First-principles data

At the r²SCAN level, Pd4Ga3Ge in No. 146 shows a calculated E_gap of 0.00 eV.
At the HSE06 level, the (10-10) Sc3IrGa5 surface in No. 189 (22.8 Å thin film) shows a near-Fermi-level density of states (DOS, window half-width ≈ 0.2 eV) of 0.324 states/eV per atom.
At the r²SCAN level, vanadium at the magnesium position in karrooite (MgTi2O5) (1 in every 6 substituted) shows a net magnetic moment of the simulation cell (spin only) of 3 μB.
As measured, In0.8Ga0.2N (alloy, P63mc) has a band gap of 0.98 eV (film, 10 K, photoluminescence). At the HSE12 level, silicon at the nitrogen position (next to 4 In) in ordered In0.8Ga0.2N in No. 82 (1 in every 15 substituted) shows a calculated widest band gap in the vicinity of the Fermi level of 0.540 eV, a calculated occupied-unoccupied gap of 0.540 eV, a net magnetic moment of the simulation cell (spin only) of 1 μB and a maximum atom-resolved spin moment of 0.271 μB.
At the PBEsol level, a neutral carbon-site vacancy (next to 2 Nb, 3 Ta and 1 V) in Ta3NbV2C3 in No. 8 (pure-element reservoirs, 27-atom supercell) shows an E_f of 2.77 eV.
At the PBEsol level, BaAg2InSe4 in No. 121 (remark: without LO-TO splitting) shows a highest-frequency Γ mode without LO–TO splitting of 203 cm⁻¹.
According to r²SCAN, the (11-20) ordered Cs0.2Rb0.8I surface in No. 166 (5.2 Å thin film) has an E_surf of 0.16 J/m2.
At the r²SCAN level, the (100) U2Rh2In surface in No. 127 (11.3 Å thin film) shows a total magnetic moment per atom of 0.88 μB/atom.
According to SevenNet-l3i5 (machine-learned potential), Ge substituting for Pt in L12 Pt3In in Pm-3m (1 in 24) has a substitution energy of 0.11 eV.
According to r²SCAN, Dy2O2S in No. 164 has a total magnetic moment per atom of 2.00 μB/atom.
Experimentally, Ni0.5Pt0.5 (alloy, Fm-3m) has a saturation moment per atom of 0.22 μB (average moment per atom). According to r²SCAN, NiPt in No. 141 has a total magnetic moment per atom of 0.63 μB/atom.
At the PBEsol level, Hf6VSb2 in No. 189 shows a near-Fermi-level density of states (DOS, window half-width ≈ 0.4 eV) of 0.765 states/eV per atom, a G_VRH of 45.30 GPa, a Young's modulus E in the Hill approximation of 121.0 GPa, a second-order elastic constant C11 of 173.0 GPa, a second-order elastic constant C12 of 124.2 GPa and a second-order elastic constant C13 of 88.44 GPa.
At the r2SCAN+D3(BJ)-ATM level, an ultrathin sheet of Pd3V2S8 in No. 164 (3 monolayers) shows a cleaving energy of 0.41 J/m2.
According to r²SCAN, aluminum at the magnesium position (site 3 of 3) in Mg5In in No. 12 (1 in every 45 substituted) has a unit-cell parameter a of 13.24 angstrom, a b-axis lattice constant of 4.485 angstrom, a unit-cell edge length c of 4.500 angstrom, a mean distance between the dopant and its 12 nearest neighbours of 3.121 angstrom and a relative change in mean atomic volume of -0.571 %.
At the r2SCAN+SOC level, the (001) surface of BaCa2Sn in Cmcm (18.0 Å film) shows an E_vac − E_F of 2.40 eV.
At the r²SCAN level, a neutral O vacancy (site 3 of 3) in Ba2Cu3O5 in Cmmm (50-atom cell, from the pure elements) shows an E_f of 2.53 eV.
According to r²SCAN, Cl substituting for Te (site 2 of 2) in Sn2AsTe in P-3m1 (1 in 9) has a near-Fermi-level density of states (DOS, window half-width ≈ 0.4 eV) of 0.397 states/eV per atom.
According to HISS, Rb2TaSCl5 in No. 107 has a calculated widest band gap in the vicinity of the Fermi level of 3.991 eV and a calculated occupied-unoccupied gap of 3.991 eV.
According to PBEsol, the (100) LaPtInGa2 surface in No. 129 (6.6 Å thin film) has an E_surf of 1.12 J/m2.
At the r²SCAN level, the (11-20) Hf2ZrNbN3 surface in No. 160 (4.8 Å thin film) shows an average nearest-neighbor distance of 2.085 angstrom, a separation of the film's two opposite outermost atomic planes of 3.264 angstrom and a shortest nearest-neighbor distance of 2.006 angstrom.
At the PBEsol level, a (11-20) film of KNaGe2As2 (about 8 Å thick, with In for the outermost Na) shows an E_vac − E_VBM of 3.37 eV.
At the r²SCAN level, the (001) RuAl8 surface in No. 139 (7.8 Å thin film) shows an average nearest-neighbor distance of 2.612 angstrom, a separation of the film's two opposite outermost atomic planes of 6.104 angstrom and a shortest nearest-neighbor distance of 2.424 angstrom.
At the r²SCAN level, a (10-10)-cut slab of Nb2CoAl3 (~13 Å thick, indexed on the ordered crystal's axes, outermost Al replaced by Si) shows an E_vac − E_F of 3.94 eV.
At the PBEsol level, a neutral tungsten-site vacancy (16-fold site) in W4Ni9 in No. 166 (52-atom supercell, Ni-rich conditions) shows an E_f of 3.29 eV.
At the HISS level, LiNi2Si in No. 225 shows a near-Fermi-level density of states (DOS, window half-width ≈ 0.2 eV) of 0.376 states/eV per atom and a ⟨v_F⟩ of 7.924 10⁵ m/s.
At the HSE06 level, ruthenium at the cobalt position in CoAuSn2 in No. 164 (1 in every 9 substituted) shows a near-Fermi-level density of states (DOS, window half-width ≈ 0.4 eV) of 0.410 states/eV per atom.
According to r²SCAN, ordered Cs0.75Rb0.25MgP in No. 107 has an effective mass of electrons of 0.45 m₀.
At the r²SCAN level, the (001) surface of SrAuP in P213 (9.8 Å film) shows a CBM depth below vacuum of 3.47 eV.
At the PBEsol level, the (110) Mn surface in No. 223 (8.5 Å thin film) (remark: doubtful) shows an E_surf of 3.43 J/m2.
According to SCAN+rVV10, Al2C in P63/mmc has a near-Fermi-level density of states (DOS, window half-width ≈ 0.4 eV) of 0.047 states/eV per atom.
At the r2SCAN+D3(BJ)-ATM level, AgSb3Te4 in No. 139 shows a near-Fermi-level density of states (DOS, window half-width ≈ 0.4 eV) of 0.440 states/eV per atom.
According to r²SCAN, Sc5PtAu4 in No. 123 has a unit-cell parameter a of 3.387 angstrom, a unit-cell edge length c of 16.60 angstrom, a density of 10.53 g/cc, an average nearest-neighbor distance of 2.901 angstrom and a shortest nearest-neighbor distance of 2.861 angstrom.